DFT-PBE run on Hg3S2Te [I-4m2] finished: bulk modulus = 44 GPa
DFT-r2SCAN run on rocksalt zirconium nitride finished: bulk modulus = 265 GPa; vs experimental value: bulk modulus = 216 GPa (single crystal, from measured single-crystal elastic constants)
DFT (LDA) run on B1 indium nitride finished: bulk modulus = 195 GPa; vs experimental value: bulk modulus = 170 GPa (rocksalt)
PET-OMAD-S (machine-learned potential) run on ScGa3Al2N6 [Cm] finished: bulk modulus = 176 GPa